Q: What does DFT-r2SCAN give for alpha-titanium (space group P63/mmc, no. 194) (under biaxial strain of -0.5% in the (11-20) plane)?
A: The unit-cell parameter a is 2.927 Å, the c-axis length is 4.618 Å, the density ρ is 4.618 g/cm3, the average nearest-neighbor distance is 2.861 Å, the distance from titanium to the closest atom in its first coordination shell is 2.861 Å and the maximum first-shell bond length around titanium is 2.948 Å.
Experimentally, unstrained Ti (P63/mmc) has a density of 4.5 g/cm³ (298 K). Experimentally, unstrained Ti (hcp, P63/mmc) has a = 2.95, c = 4.69 Å (298 K).

Task: estimate the DFT (LDA) result for C5H5NS3 (space group P-1, no. 2).
Answer: calculated minimum vertical band gap 1.355 eV

Q: What does DFT-PBEsol give for ZnSnEu3Te5 (space group R3m, no. 160) (+3% (0001) biaxial strain, out-of-plane dimension fixed)?
A: The average nearest-neighbor distance is 3.161 Å, the distance from zinc to the closest atom in its first coordination shell is 3.000 Å and the maximum first-shell bond length around zinc is 3.029 Å.

Task: estimate the DFT-PBEsol result for V2WCN2 (space group Fmmm, no. 69) (in the CrV2CN2 lattice).
Answer: electronic DOS in a window of about ±0.4 eV centered on the Fermi energy 0.697 states/eV per atom

Task: estimate the r²SCAN+rVV10 result for Ni3Sb (space group P63/mmc, no. 194).
Answer: average volume per atom 12.4 A^3/atom
Measurements on Ni3Sb (Pmmn) find a volume of 13.02 Å³/atom (diffraction).

Task: estimate the PET-OMat-S (machine-learned potential) result for Al3AgBa (space group I4mm, no. 107) (remark: without LO-TO splitting).
Answer: highest phonon wavenumber at q = 0 (without LO–TO splitting) 261 cm^-1

Q: What does DFT (LDA) give for Nb7Ta2 (space group C2/m, no. 12) (under an applied pressure of 2 GPa)?
A: The electronic DOS in a window of about ±0.2 eV centered on the Fermi energy is 1.449 states/eV per atom.

Q: What does DFT-r2SCAN give for Co2PbBaO6 (space group P-6m2, no. 187) (ferromagnetic order)?
A: The electronic DOS in a window of about ±0.2 eV centered on the Fermi energy is 0.404 states/eV per atom, the spin polarization near the Fermi level is -99.94 % and the largest on-site spin moment is 0.773 μ_B.